DFT results

1. tetragonal ScSb2 in #140: MACE-MPA-0 (machine-learned potential) shear modulus (Hill average) 25.36 GPa, Young's modulus (Hill average) 68.00 GPa, elastic constant C11 122.6 GPa, elastic constant C12 63.77 GPa, elastic constant C13 61.77 GPa, elastic constant C33 66.86 GPa
2. tetragonal HfGa2ZnN4 in #121: PET-OMat-S (machine-learned potential) shear modulus (Hill average) 65.85 GPa, Young's modulus (Hill average) 172.6 GPa, elastic constant C11 201.9 GPa, elastic constant C12 120.5 GPa, elastic constant C13 124.1 GPa, elastic constant C33 231.2 GPa
3. tetragonal Ga3B4P7 in #119: DFT-PBEsol shear modulus (Hill average) 90.81 GPa, Young's modulus (Hill average) 218.9 GPa, elastic constant C11 252.8 GPa, elastic constant C12 35.61 GPa, elastic constant C13 74.24 GPa
4. InAl2BSb4 in Amm2: PET-MAD-S 1.6 (machine-learned potential) shear modulus (Hill average) 31.22 GPa, Young's modulus (Hill average) 78.55 GPa, Poisson's ratio (Hill average) 0.258, Vickers hardness (empirical estimate) 4.714 GPa, longitudinal speed of sound in a polycrystal 4.374 km/s, transverse speed of sound in a polycrystal 2.498 km/s
5. tetragonal Zn2CdMg2S5 in #119: PET-MAD-S 1.6+D3(BJ) (machine-learned potential) shear modulus (Hill average) 23.54 GPa, Young's modulus (Hill average) 63.28 GPa, elastic constant C11 107.6 GPa, elastic constant C12 35.06 GPa, elastic constant C13 58.48 GPa, elastic constant C33 89.00 GPa
6. orthorhombic ZnSbInS4 in #74: PET-MAD-S 1.6+D3(BJ) (machine-learned potential) shear modulus (Hill average) 24.91 GPa, Young's modulus (Hill average) 66.91 GPa, Poisson's ratio (Hill average) 0.343, longitudinal speed of sound in a polycrystal 4.765 km/s, transverse speed of sound in a polycrystal 2.329 km/s, elastic Debye temperature 277.0 K
7. BaN6 in Fddd: DFT-PBEsol shear modulus (Hill average) 11.86 GPa, Young's modulus (Hill average) 31.80 GPa, Poisson's ratio (Hill average) 0.340, longitudinal speed of sound in a polycrystal 3.966 km/s, transverse speed of sound in a polycrystal 1.952 km/s
8. hexagonal Al5Mn in #189: PET-OMat-S (machine-learned potential) shear modulus (Hill average) 63.66 GPa, Young's modulus (Hill average) 159.2 GPa, elastic constant C11 198.7 GPa, elastic constant C12 59.39 GPa, elastic constant C13 60.81 GPa, elastic constant C33 195.1 GPa
9. orthorhombic Ga2In2P3Sb in #35: PET-OMat-S (machine-learned potential) shear modulus (Hill average) 31.80 GPa, Young's modulus (Hill average) 80.48 GPa, Poisson's ratio (Hill average) 0.265, Vickers hardness (empirical estimate) 4.802 GPa, longitudinal speed of sound in a polycrystal 4.604 km/s, transverse speed of sound in a polycrystal 2.602 km/s
10. trigonal Ag2CaBaP2 in #164: DFT-PBEsol shear modulus (Hill average) 37.61 GPa, Young's modulus (Hill average) 94.48 GPa, elastic constant C11 143.6 GPa, elastic constant C12 50.64 GPa, elastic constant C13 37.44 GPa, elastic constant C33 76.09 GPa
11. GaN in P42/mnm: PET-OMAD-S (machine-learned potential) shear modulus (Hill average) 83.32 GPa, Young's modulus (Hill average) 214.7 GPa, energy relative to the wurtzite structure 58.47 meV/atom, Poisson's ratio (Hill average) 0.288, Vickers hardness (empirical estimate) 12.58 GPa, longitudinal speed of sound in a polycrystal 6.931 km/s; vs expt.: GaN (P63mc): Young's modulus 290 GPa, Poisson's ratio 0.18 (single crystal, 298 K), longitudinal speed of sound 7.8 km/s (from the single-crystal elastic constants); GaN (wurtzite, P63mc): shear modulus 121 GPa (single crystal, indentation), microindentation hardness 10.2 GPa
12. monoclinic Ca4PBiCl2 in #10: SevenNet-0+D3(BJ) (machine-learned potential) shear modulus (Hill average) 17.07 GPa, Young's modulus (Hill average) 44.88 GPa, highest zone-centre vibration of the computed cell 291.3 cm⁻¹, Poisson's ratio (Hill average) 0.315, longitudinal speed of sound in a polycrystal 4.196 km/s, transverse speed of sound in a polycrystal 2.183 km/s
13. Hg7S2Se3Te2 in R3m: DFT-PBEsol shear modulus (Hill average) 13.77 GPa, Young's modulus (Hill average) 37.80 GPa, elastic constant C11 72.37 GPa, elastic constant C12 39.15 GPa, elastic constant C13 35.28 GPa, elastic constant C33 80.84 GPa
14. monoclinic BaH4O2BrCl in #8: MACE-MPA-0 (machine-learned potential) shear modulus (Hill average) 4.91 GPa, Young's modulus (Hill average) 13.44 GPa, Poisson's ratio (Hill average) 0.368, longitudinal speed of sound in a polycrystal 3.174 km/s, transverse speed of sound in a polycrystal 1.451 km/s, elastic Debye temperature 171.6 K
15. NaLiBr2 in P4/mmm: DFT-PBEsol shear modulus (Hill average) 14.62 GPa, Young's modulus (Hill average) 36.62 GPa, highest zone-centre vibration of the computed cell 195.6 cm⁻¹, energy of mixing from NaBr and LiBr in the Fm-3m structure 31.86 meV/atom, Poisson's ratio (Hill average) 0.252, longitudinal speed of sound in a polycrystal 3.606 km/s
16. cubic Sr3AsCl3 in #221: PET-OMAD-S (machine-learned potential) shear modulus (Hill average) 21.04 GPa, Young's modulus (Hill average) 52.98 GPa, elastic constant C11 86.31 GPa, elastic constant C12 11.81 GPa, elastic constant C44 14.07 GPa, Poisson's ratio (Hill average) 0.259
17. rhombohedral Ga5P3AsSb in #160: MACE-MPA-0 (machine-learned potential) shear modulus (Hill average) 34.81 GPa, Young's modulus (Hill average) 89.29 GPa, elastic constant C11 114.7 GPa, elastic constant C12 42.20 GPa, elastic constant C13 41.58 GPa, elastic constant C33 137.3 GPa
18. Rb3BrI2 in P-3m1: SevenNet-l3i5 (machine-learned potential) shear modulus (Hill average) 3.40 GPa, Young's modulus (Hill average) 9.19 GPa, elastic constant C11 14.09 GPa, elastic constant C12 6.44 GPa, elastic constant C13 9.43 GPa, elastic constant C33 13.16 GPa
19. orthorhombic Mo3TiCN in #44: SevenNet-0 (machine-learned potential) shear modulus (Hill average) 95.60 GPa, Young's modulus (Hill average) 250.8 GPa, Poisson's ratio (Hill average) 0.312, longitudinal speed of sound in a polycrystal 6.626 km/s, transverse speed of sound in a polycrystal 3.464 km/s, elastic Debye temperature 496.2 K
20. tetragonal CuCaBa in #107: PET-OMAD-S (machine-learned potential) shear modulus (Hill average) 11.25 GPa, Young's modulus (Hill average) 28.71 GPa, elastic constant C11 44.79 GPa, elastic constant C12 10.80 GPa, elastic constant C13 11.45 GPa, elastic constant C33 36.23 GPa
21. triclinic RuFrCl4F2 in #2: DFT-PBEsol (remark: not the ground state) shear modulus (Hill average) 3.23 GPa, Young's modulus (Hill average) 8.34 GPa, highest zone-centre vibration of the computed cell 601.0 cm⁻¹, largest spin moment on one atom 1.545 μB, Poisson's ratio (Hill average) 0.292, longitudinal speed of sound in a polycrystal 1.644 km/s
22. orthorhombic Al3GaP3N in #38: DFT-PBEsol shear modulus (Hill average) 47.34 GPa, Young's modulus (Hill average) 121.5 GPa, Poisson's ratio (Hill average) 0.284, Vickers hardness (empirical estimate) 7.149 GPa, longitudinal speed of sound in a polycrystal 7.210 km/s, transverse speed of sound in a polycrystal 3.962 km/s
23. monoclinic AgBS2 in #4: PET-OMAD-S (machine-learned potential) shear modulus (Hill average) 19.57 GPa, Young's modulus (Hill average) 50.70 GPa, Poisson's ratio (Hill average) 0.295, longitudinal speed of sound in a polycrystal 3.974 km/s, transverse speed of sound in a polycrystal 2.142 km/s, elastic Debye temperature 272.7 K
24. rock-salt RbH in Fm-3m: DFT-r2SCAN shear modulus (Hill average) 8.73 GPa, Young's modulus (Hill average) 21.13 GPa, elastic constant C11 28.07 GPa, elastic constant C12 4.22 GPa, elastic constant C44 7.07 GPa, highest zone-centre vibration of the computed cell 588.0 cm⁻¹
25. tetragonal CuTi3 in #123: PET-OMAD-S (machine-learned potential) shear modulus (Hill average) 35.52 GPa, Young's modulus (Hill average) 96.41 GPa, elastic constant C11 151.2 GPa, elastic constant C12 68.55 GPa, elastic constant C13 110.2 GPa, elastic constant C33 154.2 GPa
26. rhombohedral WCs3O3F3 in #146: DFT-PBEsol shear modulus (Hill average) 9.21 GPa, Young's modulus (Hill average) 25.14 GPa, elastic constant C11 45.20 GPa, elastic constant C12 30.00 GPa, elastic constant C13 25.24 GPa
27. CuIn2 in Fm-3m: PET-OMAD-S (machine-learned potential) shear modulus (Hill average) 26.35 GPa, Young's modulus (Hill average) 69.84 GPa, elastic constant C11 104.0 GPa, elastic constant C12 48.03 GPa, elastic constant C44 25.32 GPa, Poisson's ratio (Hill average) 0.325
28. trigonal YCa2S3 in #164: PET-OMat-S (machine-learned potential) shear modulus (Hill average) 44.48 GPa, Young's modulus (Hill average) 109.5 GPa, elastic constant C11 123.7 GPa, elastic constant C12 34.57 GPa, elastic constant C13 44.66 GPa, elastic constant C33 115.1 GPa
29. SrAuLiSi2 in I-4m2: PET-OMAD-S (machine-learned potential) shear modulus (Hill average) 47.49 GPa, Young's modulus (Hill average) 115.8 GPa, elastic constant C11 125.6 GPa, elastic constant C12 24.63 GPa, elastic constant C13 50.55 GPa, elastic constant C33 117.9 GPa
30. tetragonal TiGeO4 in #119: DFT-PBEsol shear modulus (Hill average) 69.70 GPa, Young's modulus (Hill average) 186.6 GPa, highest zone-centre vibration of the computed cell 809.7 cm⁻¹, energy of mixing from TiO2 and GeO2 in the I41/amd structure 11.16 meV/atom, Poisson's ratio (Hill average) 0.339, longitudinal speed of sound in a polycrystal 7.864 km/s
31. Hf2V3NbN6 in P-6m2: PET-OMAD-S (machine-learned potential) shear modulus (Hill average) 141.5 GPa, Young's modulus (Hill average) 364.2 GPa, elastic constant C11 495.7 GPa, elastic constant C12 171.2 GPa, elastic constant C13 171.1 GPa, elastic constant C33 547.8 GPa
32. orthorhombic YScN2 in #65: DFT-PBEsol shear modulus (Hill average) 137.7 GPa, Young's modulus (Hill average) 331.5 GPa, Poisson's ratio (Hill average) 0.204, longitudinal speed of sound in a polycrystal 8.398 km/s, transverse speed of sound in a polycrystal 5.122 km/s, elastic Debye temperature 719.8 K